DFT results

Compound & Symmetry & System & Theory & Remark & Result & lab value \\
\hline
MgGeN2 & R-3m & - & PBEsol & - & unit cell dimension a 2.964 Å; lattice parameter c 14.92 Å & - \\
Co$_3$Ru$_2$Si$_5$(110) surface & P4/mmm, No. 123 & 8.1 Å slab & r2SCAN & - & density of electronic states g(E) within roughly 0.2 eV on either side of the Fermi level 0.456 states/eV per atom & - \\
Cu$_4$Co(100) surface & C2/m, No. 12 & 11.0 Å slab & PBEsol & - & work function Φ 4.75 eV & - \\
titanium mononitride (TiN) & - & (001) surface, 18.9 Å slab & SevenNet-l3i5 (machine-learned potential) & - & surface energy 1.64 J/m^2 & - \\
β-lead monoxide & - & freestanding sheet, number of layers: 3 & r2SCAN+D3(BJ) & - & ionization energy 4.93 eV & - \\
2H-SnS2 & P-3m1 & - & LDA & - & direction-averaged hole mass m$_h$ (harmonic mean) 0.610 mₑ & - \\
MoNbS$_4$ & Pmn2$_1$, No. 31 & - & LDA & - & density of electronic states g(E) within roughly 0.4 eV on either side of the Fermi level 0.608 states/eV per atom & - \\
TiSiC$_2$(11-20) surface & P3m1, No. 156 & 8.1 Å slab & HSE06 & - & ionization energy 4.73 eV & - \\
Al$_3$SbAs$_2$ & P3m1, No. 156 & neutral antimony-site vacancy, 24 atoms/cell & PBE & doubtful: the moment doesn't fit the electron count, so bands are partly filled on this k-mesh & net spin magnetisation per cell 0.777 μ_B; highest spin moment of any atom 0.050 μ_B & - \\
Mg$_4$CaSr & P6$_3$mc, No. 186 & - & PET-MAD-S 1.6 (machine-learned potential) & - & volume per atom 30.4 Å3/atom & - \\
FeN & - & (110) film, about 9 Å thick, with Al for the outermost Fe & r2SCAN & - & work function Φ 4.62 eV & - \\
TaSeS & - & freestanding sheet & SevenNet-l3i5 (machine-learned potential) & doubtful: the cell and its end members may not have kept one structure & enthalpy of mixing from the two-dimensional end members TaS$_2$ and TaSe$_2$ of the same structure type -3.898 meV/atom & - \\
Zr$_3$Se$_2$S$_4$ & P-1, No. 2 & freestanding sheet, number of layers: 2 & vdW-DF-C09 & - & EA 5.31 eV & - \\
In4Al3GaS2Se6 & P3m1 & - & PET-OMat-S+D3(BJ) (machine-learned potential) & - & formation enthalpy -0.58 eV per atom & - \\
Pb$_2$SSe(110) surface & P4/mmm, No. 123 & 9.0 Å slab & HSE06@PBE & - & computed minimum direct band gap 1.254 eV & bulk PbS0.5Se0.5 (alloy, Fm-3m): band gap = 0.33 eV (300 K) \\
chromium silicon telluride (CrSiTe$_3$) & R-3, No. 148 & freestanding sheet, number of layers: 2 & PBE & - & magnetic moment 0.60 μ_B/atom & - \\